DFT-r2SCAN predicts that tetragonal Cu₂BaAs₂ (#139) has a mean density of states in a window of roughly ±0.4 eV centred on E_F of 0.451 states/eV per atom.
SevenNet-l3i5 (machine-learned potential) gives L10 MnNi (#123) (remark: doubtful) an average volume per atom of 12 Å³ per atom. As measured, it has a volume of 11.89 Å³/atom (diffraction).
DFT-r2SCAN gives a neutral Ta vacancy defect (v_Ta) (site 1 of 3) in monoclinic Ta₄As₃P (#5) (32-atom supercell, elemental reference states) a defect formation energy of 3.4 eV.
PW91 gives a (010)-oriented monoclinic Ti₂SiGe surface (#12) (film 7.3 angstroms in thickness) a work function of 4.0 eV.
DFT-PBEsol gives a (110)-oriented cubic AlOs₂Ta surface (#225) (film 4.4 angstroms in thickness) a surface energy of 2.9 J/m².
HSE06@PBE predicts that the (110) surface of SnSiO4 (C2221) (10.2 Å film) has a conduction band minimum below the vacuum level of 5.4 eV.
DFT-r2SCAN predicts that a (001)-oriented cubic InSb surface (#205) (film 4.0 angstroms in thickness) has an ionization potential (IP) of 5.3 eV. Experiment gives InSb (F-43m) an ionisation energy of 4.77 eV.
HSEsol predicts that an ultrathin sheet of Sb₂Se₃ has an ionization potential (IP) of 6.1 eV.
DFT-PBE gives rhombohedral BiSbSTe₂ (#160) a theoretical E_g (direct) of 0.179 eV.
DFT-PBE predicts that trigonal AgCoAs₂ (#164) (remark: without LO-TO splitting) has a highest Γ-point phonon frequency of 221 1/cm.
PBE+D3(BJ) gives Pb at the In position (Pb_In) (site 1 of 4) in trigonal In₄TeSe₂S (#156) (1 in every 16 substituted) a substitution energy E_sub of 1.1 eV.
DFT-PBE gives LaTaO4 (C2/m) a theoretical bandgap of 3.7 eV.
DFT-r2SCAN predicts that Br at the Se position (Br_Se) (site 2 of 4) in monoclinic Cd₃SSe₂ (#8) (25% Br doping) has a theoretical largest spacing between adjacent energy levels near the Fermi level of 1.107 eV and a theoretical energy gap between occupied and unoccupied states of 0.000 eV.
HSE06+D3(BJ) gives a slab cut parallel to the (110) plane of AlAs (thickness t ≈ 10 Å) a conduction band minimum below the vacuum level of 4.4 eV.
PBE+D3 gives the (11-20) surface of Zn2SeTe (R3m) (8.3 Å film) an ionization potential (IP) of 5.4 eV.
DFT-PBEsol predicts that cubic Ga₄Sb₃P (#215) has a mean density of states in a window of roughly ±0.4 eV centred on E_F of 0.040 states/eV per atom and an excess enthalpy over a mechanical mixture of F-43m GaP and F-43m GaSb of 48.33 meV per atom.
DFT-PBEsol predicts that Si2GeSn (R3m) has an average volume per atom of 24 Å³ per atom.
DFT (LDA) gives a neutral Ge-on-Sn antisite defect (Ge_Sn) (next to 2 Ge and 2 Sn) in monoclinic GeSn₃ (#10) (32 atoms per supercell) an avg. 1NN radial relaxation around the defect (+ outward, − inward) of -0.127 Å and a largest displacement magnitude among host-lattice atoms of 0.135 Å.
DFT-PBE gives monoclinic Zn₆Be₄Se₃STe₆ (#6) a D_calc of 5.029 g/cm^3, a mean nearest-neighbour distance of 2.410 Å, a lattice constant a of 7.071 Å, a unit cell dimension b of 4.096 Å, a c-axis lattice parameter of 16.84 Å and an angle between the a and c axes of the conventional cell of 98.00 °.
DFT-PBEsol predicts that Ga at the Si position (Ga_Si) in monoclinic Mg₂GeSiN₄ (#4) (1 in every 4 substituted) has a substitution energy E_sub of 4.2 eV.
DFT-PBEsol gives the (111) surface of L12 TiCo3 (Pm-3m) (6.1 Å film) a mean nearest-neighbour distance of 2.475 Å, a geometric slab thickness excluding atomic radii of 4.057 Å and a shortest interatomic distance of 2.470 Å.
MACE-MPA-0 (machine-learned potential) gives a neutral Cd vacancy defect (v_Cd) (site 5 of 5) in rhombohedral Cd₅S₃Se₂ (#160) (30-atom supercell, elemental reference states) a defect formation energy of 2.9 eV.
DFT-PBE gives Sb substituting for Si in B20 CoSi (P213) (1 in 16) a lattice constant a of 4.483 Å, a ⟨d_NN⟩ (dopant site, 13-fold coordination) of 2.649 Å and a ΔV/V (per-atom volumes) of 2.838 %.
DFT-PBE gives Cd2SeTe (P3m1) a lattice constant a of 4.532 Å and a c-axis lattice parameter of 7.419 Å.
DFT-PBEsol predicts that monoclinic CdMg₂C₃N₆ (#12) has an average volume per atom of 12 Å³ per atom.
HSE06@PBE gives post-perovskite MgNaF₃ a theoretical bandgap of 9.1 eV.
DFT-PBE predicts that Sn at the Bi position (Sn_Bi) in tetragonal Bi₂O₂Se (#139) (1 in every 10 substituted) (remark: doubtful: the moment doesn't fit the electron count, so bands are partly filled on this k-mesh) has a cell spin magnetic moment of 0.777 μ_B and a max. atomic spin moment m_s of 0.166 μ_B.
DFT-PBE gives a (010)-oriented orthorhombic LiBC₅ surface (#38) (film 11.5 angstroms in thickness) a mean nearest-neighbour distance of 1.528 Å, a geometric slab thickness excluding atomic radii of 10.25 Å and a shortest interatomic distance of 1.253 Å.
optB88-vdW predicts that rhombohedral GeGaSbTe₄ (#160) (remark: doubtful) has a mean density of states in a window of roughly ±0.2 eV centred on E_F of 0.267 states/eV per atom.
DFT-HSE06 gives a (110)-oriented rock-salt BaS surface (film 6.7 angstroms in thickness) a conduction band minimum below the vacuum level of 2.0 eV. Experiment gives BaS (cubic, Fm-3m) an electron affinity of 0.84 eV (800 K).
DFT-HSE06 gives a (100)-oriented monoclinic AlScO₃ surface (#12) (film 12.5 angstroms in thickness) an ionization potential (IP) of 7.6 eV.
DFT-r2SCAN gives a (001)-oriented rock-salt TiN surface (#225) (film 6.3 angstroms in thickness) a work function of 2.7 eV. In experiments on TiN (Fm-3m), the work function is 4.6 eV.